DFT results

Bi2AlSbTe6 [Pm] by r2SCAN+rVV10 (remark: doubtful: the gap is so narrow that the bands may be inverted) → electron effective mass 0.24 m0
Ir<sub>2</sub>Co<sub>7</sub>Ni [P3m1, trigonal], pressure: 20 GPa by r2SCAN-L → calculated E<sub>gap</sub> 0.0 eV
Ag6Pd [R-3] by PBEsol → mean atomic volume 16 Å3/atom
MnPt<sub>4</sub>CoNi<sub>3</sub> [Imm2, orthorhombic] by HSE06 → D(E) averaged from about 0.2 eV below to about 0.2 eV above E<sub>F</sub> 0.418 states/eV per atom, spin polarization P close to the Fermi level -10.67 %, maximum local spin moment 4.093 μB
Ni2AgCu5 [C2/m] by r2SCAN → E<sub>f</sub> 0.1 eV/atom
Cs<sub>3</sub>K<sub>2</sub>AuBi<sub>2</sub> [R-3m, rhombohedral] by PBEsol → electron effective mass 0.15 m0
scandium antimonide (ScSb) [P6<sub>3</sub>/mmc, hexagonal] by PBEsol → single-crystal elastic constant C13 54.15 GPa, single-crystal elastic constant C33 132.8 GPa, single-crystal elastic constant C44 65.31 GPa, ν<sub>H</sub> 0.265, aggregate compressional wave velocity V<sub>P</sub> 4.749 km/s, isotropic aggregate V<sub>S</sub> 2.687 km/s
calcium stannate (CaSnO<sub>3</sub>) [I4/mcm, tetragonal] by AM05 → mean atomic volume 13 Å3/atom [expt.: CaSnO3 (Pm-3m): volume 10.97 Å³/atom (diffraction)]